First-principles data

According to GGA-PBEsol, BaSrTiO4 (I4mm) has a static dielectric constant of 168.6.
At the GGA-PBEsol level, rosiaite-type strontium metaantimonate shows a static dielectric constant of 9.2.
According to PW91, gallium arsenide (GaAs) (F$\bar{4}$3m) (lattice fixed to that of GaP) (remark: doubtful) has a static dielectric constant of 13.7. Experimentally, unstrained GaAs (zincblende, F-43m) has a static permittivity of 13.1 (298 K).
At the GGA-PBEsol level, Al$_5$P$_4$As (Imm2) (under uniaxial strain of -1% in the [100] direction) (remark: doubtful) shows a static dielectric constant of 10.7.
At the GGA-PBE level, antifluorite Li2Se (Fm-3m) (+1.5% biaxial strain in the (110) plane, other dimensions held) shows a static dielectric constant of 8.6.
At the GGA-PBE level, wurtzite gallium nitride (P6$_3$mc) shows a static dielectric constant of 10.9. Experimentally, GaN (P63mc) has a static permittivity of 9 (wurtzite).
At the GGA-PBEsol level, Al3PAs2 (P3m1) (-2.4% biaxial strain in the (0001) plane) shows a static dielectric constant of 11.0.
At the GGA-PBE level, cubic zinc sulphide shows a static dielectric constant of 9.4. Experimentally, it has a static permittivity of 7.9 (sphalerite, above 1 MHz).
According to GGA-PBE, low cristobalite (silica) (under uniaxial strain of -2% in the [110] direction) has a static dielectric constant of 4.0. Experiment gives unstrained SiO2 (cristobalite, P41212) a static permittivity of 3.81 (ceramic, microwave frequency).
At the GGA-PBEsol level, LaKTe$_2$ (R$\bar{3}$m) (-3% strain along the [1$\bar{1}$00] axis, no transverse cell relaxation) shows a static dielectric constant of 12.9.
According to LDA, Al2AsP (P-4m2) (+3% uniaxial strain along [001]) has a static dielectric constant of 11.1.
At the r²SCAN level, ZnMgO$_2$ (C2/m) (+3% strain along the [010] axis, no transverse cell relaxation) shows a static dielectric constant of 18.3.
At the GGA-PBE level, rutile germania (Pnnm starting model) (remark: doubtful) shows a static dielectric constant of 15.3. As measured, it has a static permittivity of 14.5 (single crystal, in the basal plane, infrared reflectance).
According to GGA-PBE, HInO$_2$ (Pmn2$_1$) (-2.4% biaxial strain parallel to (001)) has a static dielectric constant of 11.7.
At the LDA level, SnSiO$_4$ (I$\bar{4}$m2) shows a static dielectric constant of 16.5.
At the GGA-PBE level, CaSrNCl (R3m) (+3.6% biaxial strain parallel to (0001)) shows a static dielectric constant of 18.3.
According to r²SCAN, ScGaO3 (Cm) (on the lattice of ScAlO3) has a static dielectric constant of 15.2.
At the LDA level, MgZnGe2O6 (R3) shows a static dielectric constant of 12.1.
At the GGA-PBEsol level, alpha-germanium nitride shows a static dielectric constant of 10.0. In experiments on Ge3N4 (amorphous), the static permittivity is 8 (film, vapor deposited, average over growth temperatures).
According to PBE+D3(BJ), Al$_4$Te$_2$SeS (P3m1) (under 0.5 GPa) (remark: doubtful) has a static dielectric constant of 9.8.
At the GGA-PBE level, fluorite-type strontium chloride shows a static dielectric constant of 8.5. Experimentally, it has a static permittivity of 9.19 (298 K).
At the GGA-PBE level, lanthanum orthotellurate (La$_2$TeO$_6$) (R$\bar{3}$) (remark: doubtful) shows a static dielectric constant of 27.4.
At the GGA-PBE level, GeHfO4 (Cmmm) (remark: doubtful) shows a static dielectric constant of 22.0.
At the GGA-PBEsol level, KTO (KTaO$_3$) (Pm$\bar{3}$m) shows a static dielectric constant of 472.4. Experimentally, KTaO3 (Pm-3m) has a static permittivity of 242 (cubic perovskite, 298 K).
At the r²SCAN+D3(BJ)-ATM level, ThO2 (Fm-3m) shows a static dielectric constant of 20.2. Measurements on ThO2 (Fm-3m) find a static permittivity of 18.9 (298 K).
At the GGA-PBEsol level, antifluorite lithium sulfide (Fm$\bar{3}$m) shows a static dielectric constant of 7.5.
At the GGA-PBEsol level, bromellite (beryllium oxide) (+3.38% shear, axes [0001] and [11$\bar{2}$0]) shows a static dielectric constant of 7.1. Experimentally, unstrained BeO (P63mc) has a static permittivity of 6.7 (at 10 GHz).
According to GGA-PBEsol, anatase-type zirconium dioxide (under uniaxial strain of +3% in the [001] direction) has a static dielectric constant of 15.1. When unstrained ZrO2 (phase not stated) is measured, the static permittivity is 25.
At the GGA-PBEsol level, defect chalcopyrite HgGa2S4 (I-4) shows a static dielectric constant of 11.5.
According to GGA-PBEsol, MgHgZnS3 (P3m1) (-1.6% biaxial strain in the (0001) plane) (remark: doubtful) has a static dielectric constant of 11.0.
According to GGA-PBEsol, PtTiSi (F$\bar{4}$3m) has a static dielectric constant of 23.0.
At the GGA-PBE level, AlGaInN$_3$ (P3m1) (-0.75% biaxial strain parallel to (11$\bar{2}$0)) shows a static dielectric constant of 41.8.